Computed values

## orpiment (As2S3) (space group P21/c, no. 14)
r²SCAN-L results
mean atomic volume: 25.3 A^3/atom
lab value: volume = 23.14 Å³/atom (diffraction)

## lead copper oxide (PbCu2O2) (space group C2/c, no. 15)
HSEsol results
mean atomic volume: 14.7 A^3/atom
lab value: volume = 15.08 Å³/atom (diffraction)

## L21 Ni2HfGa
HSE06+D3 results
mean atomic volume: 13.2 A^3/atom
lab value: volume = 13.81 Å³/atom (diffraction)

## ThSi2-type USi2
OFR2 results
mean atomic volume: 18.1 A^3/atom
lab value: volume = 18.14 Å³/atom (diffraction)

## AlTi4N3 MAX phase
vdW-DF3-opt2 results
mean atomic volume: 11.2 A^3/atom
lab value: volume = 11.33 Å³/atom (diffraction)

## fluorite-type HgF2
PBEsol results
mean atomic volume: 14.2 A^3/atom
lab value: volume = 14.17 Å³/atom (diffraction)

## B2 YRh (space group Pm-3m)
MS2 results
mean atomic volume: 19.8 A^3/atom
lab value: volume = 19.77 Å³/atom (diffraction)

## Tl2Cd2(SO4)3 (space group P213)
r²SCAN+D3 results
remark: D3 may have made this false
mean atomic volume: 14.8 A^3/atom
lab value: volume = 14.89 Å³/atom (295 K, diffraction)

## rubidium tin bromide (RbSn2Br5) (space group I4/mcm, no. 140)
vdW-DF2 results
mean atomic volume: 36.1 A^3/atom

## BaZnOS (space group Cmcm)
r²SCAN+D3 results
mean atomic volume: 19.2 A^3/atom
lab value: volume = 19.47 Å³/atom (240 K, diffraction)

## MnGeO3 (space group Pbca, no. 61)
RPBE results
mean atomic volume: 13.4 A^3/atom
lab value: volume = 12.07 Å³/atom (diffraction)

## cesium magnesium tin selenide (Cs2MgSn3Se8) (space group P212121, no. 19)
PBE results
mean atomic volume: 37.5 A^3/atom
lab value: volume = 33.29 Å³/atom (293 K, diffraction)

## sodium indium telluride (NaInTe2) (space group I4/mcm, no. 140)
r²SCAN+D3 results
mean atomic volume: 30.7 A^3/atom
lab value: volume = 31.53 Å³/atom (diffraction)

## Ga4SnS7 (space group Pc)
r²SCAN+D4 results
mean atomic volume: 23.0 A^3/atom
lab value: volume = 22.91 Å³/atom (293 K, diffraction)

## monoclinic LiBO2
revPBE+D3 results
mean atomic volume: 9.0 A^3/atom
lab value: volume = 9.26 Å³/atom (diffraction)

## M-fergusonite SmNbO4
revPBE results
mean atomic volume: 13.7 A^3/atom